Crystal & Symmetry & Case & lab value & Functional & Result \\
\hline
ZnSbAs & P3m1 & - & - & r²SCAN & cell volume per atom 21.6 Å3/atom \\
orthorhombic CsPbBr3 & Pnma & +2.4% uniaxial strain along [100] & CsPbBr3 (perovskite, Pnma): a = 5.874 Å (on the paper's own axes); unstrained CsPbBr3 (orthorhombic, Pnma): density 4.86 g/cm³ & r²SCAN & a 10.09 Å; b lattice parameter 4.576 Å; lattice constant c 16.82 Å; crystallographic density D$_x$ 4.960 g/cm3; average distance from each atom to its closest neighbor 3.119 Å; shortest center-to-vertex distance in the Pb coordination polyhedron 2.866 Å \\
Sn$_6$STe$_5$ & P$\bar{3}$m1 & - & - & LDA & bulk elastic modulus 51 GPa \\
chalcopyrite cadmium germanium arsenide & - & pressure: 2 GPa & CdGeAs2 (I-42d) at ambient pressure: band gap 0.57 eV & LDA & computed bandgap energy 0.00 eV \\
ZrTa2Ru & P4mm & - & - & r²SCAN & a 3.215 Å; lattice constant c 6.878 Å; crystallographic density D$_x$ 12.94 g/cm3; average distance from each atom to its closest neighbor 2.798 Å \\
V$_3$WGa$_2$C$_2$ & P3m1 & - & - & PET-OMat-S (machine-learned potential) & bulk elastic modulus 175 GPa \\
CaSnN2 & I-42d & - & CaSnN2 (R-3m): band gap 2.3 eV (UV-vis diffuse reflectance) & r2SCANh & computed bandgap energy 2.38 eV \\
AuInS$_2$ & P$\bar{4}$m2 & - & - & PET-OMat-S (machine-learned potential) & cell volume per atom 24.9 Å3/atom \\